Simulation summary

- CoRh4 (space group I4/m): BLYP (remark: doubtful) atomic volume 14.3 Å^3/atom
- tetragonal ordered Ge0.875Si0.125 (space group P-4m2, no. 115), -0.8% biaxial strain in the (001) plane: Tersoff (force field) atomic volume 22.0 Å^3/atom
- trigonal Hf3NbC2Si2 (space group P3m1, no. 156), +3% uniaxial strain along [1-100]: DFT (PBEsol) atomic volume 14.9 Å^3/atom
- orthorhombic CaMgMn4O10 (space group Amm2, no. 38): MACE-MPA-0 (machine-learned potential) (remark: not the ground state) atomic volume 13.7 Å^3/atom
- triclinic C7H6ClN3O4S2 (space group P1, no. 1), +1.5% biaxial strain in the (001) plane: HSE06+D3 atomic volume 11.6 Å^3/atom; vs measured: unstrained C7H6ClN3O4S2 (P1): volume = 11.34 Å³/atom (130 K, diffraction)
- orthorhombic Zr2MgN (space group Cmcm, no. 63): HSE06 hybrid DFT atomic volume 17.4 Å^3/atom
- tetragonal YBa2Ag3O6 (space group P4/mmm, no. 123): r2SCAN-L atomic volume 17.2 Å^3/atom
- tetragonal RhNi3Cu4 (space group I4/mmm, no. 139), at 10 GPa: DFT (PBEsol) atomic volume 10.8 Å^3/atom
- LaAuSbBi (space group Pmm2), -3% uniaxial strain along [001]: r2SCAN meta-GGA atomic volume 27.1 Å^3/atom
- Cu2HfP2 (space group P-3m1), -1.5% biaxial strain in the (0001) plane: optB88-vdW atomic volume 15.3 Å^3/atom
- C8H4N2 (space group P21/c), at 1 GPa: r2SCAN+D3(BJ) atomic volume 10.2 Å^3/atom; vs measured: C8H4N2 (P21/c) at ambient pressure: volume = 11.77 Å³/atom (293 K, diffraction)
- trigonal Ti3Nb3C4 (space group P3m1, no. 156): PET-OMat-S (machine-learned potential) atomic volume 13.1 Å^3/atom
- monoclinic Sr2GeTe4 (space group P2_1/m, no. 11): r2SCAN meta-GGA atomic volume 35.7 Å^3/atom
- triclinic C17H13F3O5S (space group P-1, no. 2), at 1 GPa: CHGNet 0.3.0+D3(BJ) (machine-learned potential) atomic volume 8.9 Å^3/atom; vs measured: C17H13F3O5S (P-1) at ambient pressure: volume = 10.85 Å³/atom (273 K, diffraction)
- pyrochlore indium disilicate, at 10 GPa: r2SCAN meta-GGA atomic volume 9.2 Å^3/atom; vs measured: In2Si2O7 (C2/m) at ambient pressure: volume = 11.89 Å³/atom (300 K, diffraction)
- Rh3Co2 (space group R-3m): DFT (PBEsol) atomic volume 12.5 Å^3/atom